Calculated properties

Compound	Space group	Case	Theory	Result	measured
ThCr2Si2-type Co2LaSi2	I4/mmm, no. 139	-	PBE	V/N 16.1 Å3/atom	volume = 16.27 Å³/atom (diffraction)
Ge2HfO8Zr	P2, no. 3	[010], [001] shear strain component = +2.25%	PBEsol	calculated minimum direct band gap 3.137 eV	-
CSi6Sn5	Cm, no. 8	-	PBE	length of lattice vector a 17.01 angstrom; lattice parameter b 3.190 angstrom; cell length c 9.868 angstrom; mass density 4.805 g/cc; average nearest-neighbour interatomic distance 2.356 angstrom; conventional unit cell angle β 92.68 °	-
ZrTiGe2	Pmma	-	PBE	formation energy from the elements -0.53 eV atom⁻¹	-